Simulation summary

When KGaTe2 [#122] is calculated with HSE06, the theoretical minimum direct band gap is 2.13 eV.

We ran HSE06 on double perovskite Ca2ScTaO6 and found that its theoretical minimum direct band gap is 5.46 eV and its theoretical E_g^SOC is 5.40 eV.

When SrCaMgP2 [#156] is calculated with HSE06, the theoretical minimum direct band gap is 2.53 eV and the theoretical E_g^SOC is 2.29 eV.

We ran r2SCANh on strontium zinc oxide (SrZnO2) [#62] and found that its theoretical minimum direct band gap is 3.67 eV, its density is 5.62 g/cc and its energy relative to the most stable decomposition products is -13 meV/atom. Experimentally, SrZnO2 (Pnma) has a band gap of 3.95 eV (nanostructure, optical absorption edge).

We ran r2SCANh on o-MgB12C2 and found that its theoretical minimum direct band gap is 3.16 eV, its density is 2.73 g/cc and its energy relative to the most stable decomposition products is -39 meV/atom.

When CaBePH [#156] is calculated with HSE06, the theoretical minimum direct band gap is 3.07 eV.

When 6H-BaTcO3 [P63/mmc] is calculated with HSE06, the theoretical minimum direct band gap is 3.00 eV.

We ran HSE06 on In2SiTe [#122] and found that its theoretical minimum direct band gap is 1.02 eV.